Formula  Space group  System  Theory  Atomic volume [A^3/atom]  experimental value
RbSr2GdSn12O16  P1  -  DFT-r2SCAN  19.1  -
pyrochlore Ca2Ru2O7  -  -  r²SCAN+U  12.1  -
Ta26CuC27  Fm-3m  nonmagnetic calculation  DFT-r2SCAN  11.1  -
Li2Zn2S3  P42/nmc  -  DFT-r2SCAN  17.7  -
PdPtSe2  P21/c  -  DFT-r2SCAN  20.1  -
ε-TiO  -  -  DFT-PBEsol  10.1  TiO (Fm-3m): volume 9.89 Å³/atom (diffraction)
SrNd2Ga2O7  P1  -  DFT-r2SCAN  12.5  -
Cs3Pd6Tl2Pb2Sn2  P-3m1  -  r²SCAN+rVV10  35.0  -
HfGe2O6  P-31m  -  DFT-r2SCAN  10.3  -
BiGeSe2I  C2/m  -  r²SCAN+D4  30.5  -
Ti3TaSn2C3  P21/m  -  DFT-r2SCAN  14.1  -
GdGe39SbTe8Se31  P1  -  DFT-r2SCAN  25.9  -
BaLaPd4Ge2Si2  P4/mmm  -  DFT-r2SCAN  20.1  -
Al3VO6  R3  -  DFT-HSE06  8.9  -
MnGe7V8O32  Fmm2  -  r²SCAN+U  9.6  -
β-LuBO3  -  -  DFT-r2SCAN  11.3  volume 11.31 Å³/atom (diffraction)